Simulation summary

* IrSb2 (iridium antimonide) in Fm-3m: DFT-r2SCAN D(E) averaged from about 0.2 eV below to about 0.2 eV above EF 0.454 states/eV per atom, average Fermi velocity 7.245 10⁵ m/s, ħω_p (directional average) 5.637 eV, direction-averaged ρλ 12.75 10⁻¹⁶ Ω m²
* CoI3 (cobalt iodide) in R-3, 1.5 GPa: vdW-DF-cx (remark: without LO-TO splitting) highest phonon wavenumber at q = 0 (without LO–TO splitting) 243 cm⁻¹
* SrGaPO in P3m1: PET-MAD-S 1.6 (machine-learned potential) bulk modulus B0 77 GPa
* anatase-type tin(IV) oxide: rigid-ion Morse (force field) V/N 13 Å³/atom; vs experiment: SnO2 (P42/mnm): volume 11.91 Å³/atom (diffraction)
* HfZr5Al3N3 (hafnium zirconium aluminum nitride) in Cm: GAM D(E) averaged from about 0.4 eV below to about 0.4 eV above EF 0.386 states/eV per atom
* Sr2SiF8 in C2/m: TM electron effective mass m* 0.56 m₀
* intermetallic ScCo2Sn in Fm-3m, 15 GPa: optB88-vdW+SOC D(E) averaged from about 0.2 eV below to about 0.2 eV above EF 0.388 states/eV per atom, highest spin moment of any atom 0.585 μB, largest absolute orbital contribution to an atom's magnetic moment 0.024 μB; vs experiment: ScCo2Sn (Fm-3m) at ambient pressure: ordered moment 0.55 μB (for Co, magnetization at 5 K)
* intermetallic BaSr3Pd in Pm-3m: DFT-r2SCAN V/N 47 Å³/atom